Calculated properties

According to GGA-PBEsol, HfAuGa (F-43m, No. 216) has a V/N of 19.7 Å^3/atom.
At the HSE12 level, Ba3ZnCdSb4 (Cm, No. 8) shows a V/N of 34.4 Å^3/atom.
According to MACE-MPA-0+D3(BJ) (machine-learned potential), Sb4Se3 (R-3m) (-2% uniaxial strain along [1-100]) has a V/N of 27.0 Å^3/atom.
At the PET-OMAD-S (machine-learned potential) level, Ta2MoSi6 (C222, No. 21) shows a V/N of 14.0 Å^3/atom.
According to rev-vdW-DF2, Ba3Ti2O7 (Fmm2, No. 42) (at 7.5 GPa) has a V/N of 13.8 Å^3/atom.
According to r²SCAN, Ba2MgS2Cl2 (I4/mmm, No. 139) has a V/N of 27.9 Å^3/atom.
At the AM05 level, LiTiRhSi (F-43m) shows a V/N of 12.9 Å^3/atom.
At the PET-OMat-S (machine-learned potential) level, MnCo2Pd (P4mm) shows a V/N of 12.8 Å^3/atom.
According to GGA-PBEsol, KBrCl2 (R-3m) has a V/N of 28.1 Å^3/atom.
According to rigid-ion Morse (force field), MgZn2O3 (I4/mmm, No. 139) has a V/N of 9.2 Å^3/atom.
According to HSE, beta-CoGa has a V/N of 11.4 Å^3/atom. Experiment gives CoGa (Pm-3m) a volume of 11.92 Å³/atom (diffraction).
At the N12 level, Fe2AsPTe2 (P-1, No. 2) shows a V/N of 16.2 Å^3/atom.
At the SevenNet-l3i5 (machine-learned potential) level, CaPdAg4 (F-43m, No. 216) (under biaxial strain of +1% in the (111) plane) shows a V/N of 20.0 Å^3/atom.
At the GGA-PBEsol level, SnVAsO6 (P312, No. 149) (remark: not the ground state) shows a V/N of 10.6 Å^3/atom.
According to r²SCAN, WMo2Ta (P4/mmm, No. 123) has a V/N of 16.3 Å^3/atom.
According to PET-MAD-S 1.6 (machine-learned potential), Au2CuSbSe4 (I-42m, No. 121) has a V/N of 25.4 Å^3/atom.
At the HSE12s level, Ti4AlO2S (P-6m2, No. 187) shows a V/N of 12.1 Å^3/atom.
According to HSE03, TiHfTaGe6 (P2, No. 3) has a V/N of 16.4 Å^3/atom.
According to PET-MAD-S 1.6 (machine-learned potential), ScCu4Cd (F-43m, No. 216) (under biaxial strain of +2.4% in the (110) plane) has a V/N of 14.6 Å^3/atom.
At the HSE level, Hf4PbGeAs6 (I-42m, No. 121) shows a V/N of 19.6 Å^3/atom.
At the optB86b-vdW level, WRu2Ga (P4/mmm, No. 123) shows a V/N of 14.1 Å^3/atom.
At the GGA-PBEsol level, ordered Pt2Ge0.5Si0.5 (P4mm, No. 99) shows a V/N of 15.2 Å^3/atom.
At the LDA level, Na2GeBr2Cl2 (Cmmm, No. 65) shows a V/N of 24.4 Å^3/atom.
At the OFR2 level, MgYZn2Ga (I-4m2, No. 119) shows a V/N of 18.7 Å^3/atom.
At the PET-MAD-S 1.6 (machine-learned potential) level, Ga2AlN3 (P3m1, No. 156) (uniaxial strain ε = +1.5% along [0001]) shows a V/N of 11.2 Å^3/atom.
At the r²SCAN+rVV10 level, AlPb (P4/mmm, No. 123) shows a V/N of 24.4 Å^3/atom.
At the GGA-PBEsol level, CsBeAs (C2/m, No. 12) shows a V/N of 27.9 Å^3/atom.
According to TM, Sc4NSe3 (Cmmm, No. 65) has a V/N of 17.9 Å^3/atom.
According to r²SCAN, LiYS2 (P4/mmm, No. 123) has a V/N of 20.2 Å^3/atom.
According to r²SCAN, Pb2Sb2O4BrCl (Amm2) has a V/N of 19.6 Å^3/atom.
According to LDA, AlLa2Y (P4/mmm, No. 123) has a V/N of 28.6 Å^3/atom.
According to LAK, hexagonal ZrO (P-62m) (+0.8% uniaxial strain along [1-100]) has a V/N of 13.4 Å^3/atom. Experiment gives unstrained ZrO (Fm-3m) a volume of 12.33 Å³/atom (diffraction).